Simulation summary

At the HSE06 level, Cu$_{2}$HgPbSe$_{2}$Te$_{2}$ in C2 ([001] axis strained uniaxially by -3%) shows a calculated band-gap energy of 0.00 eV.
At the PBE0-1/3 level, lithium gallium sulfide (LiGaS$_{2}$) in I$\bar{4}$2d shows a calculated band-gap energy of 5.61 eV. As measured, LiGaS2 (Pna21) has an optical gap of 4.02 eV (at 80 K, from a Tauc plot of absorption, on a single crystal).
According to HSE06, Ba6AlSbAs in P-6 has a calculated band-gap energy of 0.00 eV.
At the PBEsol level, Lu3O4I in P4/mmm (on the lattice of Lu3O4At) shows a calculated band-gap energy of 1.25 eV.